Calculated properties

Task: estimate the HSE06 hybrid DFT result for M-type lutetium tantalate [C2/c, monoclinic] (+1% isotropic strain within the (100) plane).
Answer: theoretical lowest direct bandgap 5.877 eV, hole effective mass (harmonic mean over directions) 1.686 m_e, strain-induced change in total energy 2.331 meV atom⁻¹ and average in-plane stress (tensile positive) 3.238 GPa

Q: What does HSE06+D3(BJ) give for TiPtS4 [P-3m1]?
A: The theoretical lowest direct bandgap is 1.050 eV.

Task: estimate the HSE06 hybrid DFT result for I6In2NaY [R3, rhombohedral].
Answer: theoretical lowest direct bandgap 3.590 eV and hole effective mass (harmonic mean over directions) 1.609 m_e

Q: What does HSEsol give for ScSb5Te9 [P3m1]?
A: The theoretical lowest direct bandgap is 0.533 eV.

Q: What does HSE06 hybrid DFT give for Na5CuO2Te [P4/mmm] (+1.2% shear strain between [100] and [001])?
A: The theoretical lowest direct bandgap is 2.917 eV, the hole effective mass (harmonic mean over directions) is 0.840 m_e, the strain-induced change in total energy is 0.086 meV atom⁻¹ and the σ_shear is 0.130 GPa.

Q: What does DFT (PBEsol) give for NbO16Sc4Ta3 [C2, monoclinic]?
A: The theoretical lowest direct bandgap is 3.394 eV.

Q: What does HSE06 hybrid DFT give for BaO12Sr3Ti4 [Amm2, orthorhombic]?
A: The theoretical lowest direct bandgap is 3.232 eV.
As measured, Ba0.25Sr0.75TiO3 (alloy, Pm-3m) has a band gap of 3.4 eV (film, UV-vis spectrophotometry).

Task: estimate the WC result for BaBF5 [Pmn21].
Answer: theoretical lowest direct bandgap 8.032 eV

Q: What does PBE0@PBE give for HfO8Sn3 [Cmmm, orthorhombic] (-0.75% isotropic strain within the (100) plane)?
A: The theoretical lowest direct bandgap is 4.522 eV.

Q: What does HSE06+D3(BJ) give for C10H8P3O6V [C2]?
A: The theoretical lowest direct bandgap is 1.167 eV.

Q: What does DD-r2SCANH give for Mo3S2Se4 [P3m1]?
A: The theoretical lowest direct bandgap is 1.105 eV.

Q: What does DFT (PBEsol) give for delafossite CuN2Nb (remark: doubtful: the gap is so narrow that the bands may be crossed or inverted)?
A: The theoretical lowest direct bandgap is 0.594 eV.

Q: What does r2SCAN0 give for Al2BIn3P6 [P3m1, trigonal] (at 1.5 GPa)?
A: The theoretical lowest direct bandgap is 1.409 eV.

Q: What does HSE06+D3(BJ) give for C4H4TlI3N2 [P-1, triclinic] (+0.75% [010] uniaxial strain)?
A: The theoretical lowest direct bandgap is 2.970 eV and the hole effective mass (harmonic mean over directions) is 2.413 m_e.

Q: What does DFT-LDA give for Al2LiNaSe4 [I-42m, tetragonal] (using the LiAgAl2Se4 cell parameters)?
A: The theoretical lowest direct bandgap is 1.956 eV.

Task: estimate the optB88-vdW result for C2N4O4S3 [C2/c] (at 4.5 GPa).
Answer: theoretical lowest direct bandgap 1.593 eV

Q: What does N12-SX give for C10H2Cl2O2S2 [P21/c, monoclinic] (at 8 GPa)?
A: The theoretical lowest direct bandgap is 0.798 eV.

Task: estimate the HSE06 hybrid DFT result for sodium trichloride [R-3m, rhombohedral] (-1% [1-100] uniaxial strain).
Answer: theoretical lowest direct bandgap 3.935 eV

Q: What does rVV10 give for C4H12F4O2Te2Pb2 [P-1] (at 4.5 GPa)?
A: The theoretical lowest direct bandgap is 2.866 eV.

Task: estimate the HSE06 hybrid DFT result for CsI2KO12Ti2 [C2, monoclinic] (+2.4% isotropic strain within the (001) plane).
Answer: theoretical lowest direct bandgap 3.760 eV, strain-induced change in total energy 4.082 meV atom⁻¹ and average in-plane stress (tensile positive) 1.678 GPa

Q: What does M08-SO give for Mg4Te3S [Amm2]?
A: The theoretical lowest direct bandgap is 3.841 eV.

Task: estimate the GW (G₀W₀@r2SCAN) result for Y3TaO7 [Cmcm] (+4.5% shear strain between [001] and [100]).
Answer: theoretical lowest direct bandgap 5.594 eV

Task: estimate the WC result for O6Pb2SnZr [Pmm2, orthorhombic].
Answer: theoretical lowest direct bandgap 2.534 eV

Q: What does HSE06 hybrid DFT give for aluminum monoselenide [I4/mmm, tetragonal]?
A: The theoretical lowest direct bandgap is 1.931 eV.

Q: What does HSE06+D3 give for C10H6S2 [P-1, triclinic] (at 0.5 GPa)?
A: The theoretical lowest direct bandgap is 3.298 eV.

Q: What does RS-DDH give for Al3O14SbSi2Sr3 [P321, trigonal]?
A: The theoretical lowest direct bandgap is 7.515 eV.

Task: estimate the HSE06 hybrid DFT result for HgSeTeZn [Pmn21, orthorhombic] (+1% [100] uniaxial strain).
Answer: theoretical lowest direct bandgap 0.604 eV

Task: estimate the HSE06 hybrid DFT result for Mg3HgZnS5 [R3m].
Answer: theoretical lowest direct bandgap 2.241 eV

Task: estimate the r2SCAN meta-GGA result for F5GeK2NaO [I4mm, tetragonal] (+0.75% isotropic strain within the (110) plane).
Answer: theoretical lowest direct bandgap 4.140 eV

Task: estimate the r2SCAN meta-GGA result for AuH2RbS2 [Pm, monoclinic].
Answer: theoretical lowest direct bandgap 1.557 eV

Task: estimate the HSE06 hybrid DFT result for Ca2HfO6Ti [I4/m, tetragonal] (at 3 GPa).
Answer: theoretical lowest direct bandgap 4.659 eV

Task: estimate the HSE03 result for C6H6IP [P21/m, monoclinic] (-0.8% [010] uniaxial strain).
Answer: theoretical lowest direct bandgap 3.622 eV